formula; space group; case; method; remark; average volume per atom [Å^3/atom]; experiment
LaYSbTe; R3m; -; r²SCAN+SOC; -; 32.2; -
Ta2V; P4/nmm; -; PET-OMat-S (machine-learned potential); -; 16.8; -
Mg4Sb2O; I4/mmm; -; LDA; -; 18.4; -
IrRh3Cu; Cm; -; PBEsol; -; 13.2; -
MoPAs; C2/m; -; OFR2; -; 15.6; -
Na2SrSiO4; I-42m; -; SevenNet-l3i5 (machine-learned potential); -; 13.5; -
In2Te; Cmcm; -; PET-OMat-S (machine-learned potential); -; 32.2; -
TiNbGeC; P63mc; -; HSE06; -; 13.6; -
Al4BAs5; R3m; -; PBEsol; -; 21.0; -
Cs2ThCl4Br2; C2/m; -; PBEsol; -; 34.7; -
K2CaMgP2; P-4m2; -; r2SCAN; -; 27.9; -
TlAt; Fm-3m; -; PET-MAD-S 1.6 (machine-learned potential); -; 46.9; -
HfMoTi2N4; Pmm2; -; PET-MAD-S 1.6 (machine-learned potential); -; 10.1; -
In2Ga3BP6; Pmm2; -; r²SCAN+SOC; -; 20.4; -
Co3CuAl2; P4mm; -; HSE06; doubtful: the cell isn't fully relaxed; 12.6; -
ErPtP; F-43m; -; r2SCAN; doubtful: the run may have ended in a false, metastable or unconverged electronic or spin state; 20.3; -
ScAl2N3; I-4m2; under uniaxial strain of +1% in the [001] direction; PBEsol; -; 11.7; -
Mg4RhCu; I422; -; HSE06; -; 18.2; -
InGa3N3As; P3m1; -; PBEsol; -; 14.8; -
TiPdGe; P-6m2; -; SevenNet-l3i5 (machine-learned potential); -; 15.9; TiPdGe (P-62m): volume = 15.52 Å³/atom (293 K, diffraction)
LiSn2Br5; P1; -; PBEsol; -; 31.8; -
CrSnS2; R-3m; -; HSE12s; not the ground state; 21.0; -
Ba2SrIn2As3P; Cm; -; PBEsol; -; 28.6; -
LiCu2Si; Fm-3m; at 20 GPa; r2SCAN; -; 10.2; LiCu2Si (Fm-3m) at ambient pressure: volume = 12.04 Å³/atom (diffraction)
ordered W0.5Mo0.5Si1.75Ge0.25; I4mm; -; PET-MAD-S 1.6 (machine-learned potential); -; 13.5; -
Mg2Cd2SeS3; P1; -; PBEsol; -; 23.4; -
Cu2CaGeTe4; I-42m; -; GAM; -; 33.2; -
CsLiSnBr6; P312; -; MACE-MPA-0+D3(BJ) (machine-learned potential); -; 37.5; -
Ta3In; P4/mmm; +2.4% (100) biaxial strain; rev-vdW-DF2; -; 19.3; -
In5N2PSbAs; Cm; -; PET-MAD-S 1.6 (machine-learned potential); -; 22.8; -
ordered Ge0.5Si0.5NbSb; P-4m2; -; WC; -; 18.7; -
ordered Ga0.6Al0.4N; Imm2; -; PET-OMat-S (machine-learned potential); -; 11.3; -